DFT results

## InZn2La (#51)
DFT (r2SCAN) results
volume per atom: 22 Å³/atom

## VSe2H (#160)
PET-OMAD-S+D3(BJ) (machine-learned potential) results
volume per atom: 14 Å³/atom

## Y6P2SbAs3 (#8)
DFT (r2SCAN) results
volume per atom: 25 Å³/atom

## Al4HgZnPt10 (#71)
PET-OMAD-S (machine-learned potential) results
volume per atom: 15 Å³/atom

## CoPS3 (C2/m)
r2SCAN+rVV10 results
volume per atom: 17 Å³/atom

## Mo2SSeTe2 (C2/m)
PET-MAD-S 1.6+D3(BJ) (machine-learned potential) results
volume per atom: 22 Å³/atom

## Nb2W2Mo3 (C2/m)
PET-MAD-S 1.6 (machine-learned potential) results
volume per atom: 16 Å³/atom

## SnPd6Te2 (#189)
DFT (PBEsol) results
volume per atom: 17 Å³/atom

## Pt5PdFe2 (#139)
DFT (LDA) results
remark: not the ground state
volume per atom: 14 Å³/atom

## Cu2AuMg (#139)
MACE-MPA-0 (machine-learned potential) results
volume per atom: 15 Å³/atom

## Ge5C3 (#121)
DFT (r2SCAN) results
volume per atom: 14 Å³/atom

## HgCdMg2Te3Se (#1)
DFT (PBEsol) results
volume per atom: 32 Å³/atom

## HfVO4 (P21/c)
CHGNet 0.3.0 (machine-learned potential) results
volume per atom: 11 Å³/atom

## SnHgCu2Se2S2 (#42)
DFT (PBEsol) results
volume per atom: 23 Å³/atom

## BaAu3Ga2 (P6/mmm)
DFT (r2SCAN) results
volume per atom: 22 Å³/atom

## AlZrMg (#189)
DFT (PBEsol) results
volume per atom: 20 Å³/atom

## Cu3Pt (#139)
MEAM (force field) results
volume per atom: 13 Å³/atom

## LiO2 (#61)
MACE-MPA-0 (machine-learned potential) results
remark: doubtful: it relaxed to a cell whose proportions differ from the given one's by over 8%
volume per atom: 10 Å³/atom
observed: LiO2 (Fm-3m): volume 8.59 Å³/atom (diffraction)

## Si2Ge (P43212)
Tersoff (force field) results
volume per atom: 19 Å³/atom

## PdNiSi2 (#99)
SevenNet-0 (machine-learned potential) results
volume per atom: 13 Å³/atom

## HfZr2N (Immm)
PET-OMAD-S (machine-learned potential) results
volume per atom: 17 Å³/atom

## Ga4V2Er (#139)
CHGNet 0.3.0 (machine-learned potential) results
volume per atom: 16 Å³/atom
observed: volume 16.22 Å³/atom (diffraction)

## Al2Os (#139)
PET-MAD-S 1.6+D3(BJ) (machine-learned potential) results
volume per atom: 14 Å³/atom

## ZnSr2Sb2 (#36)
SOGGA results
volume per atom: 31 Å³/atom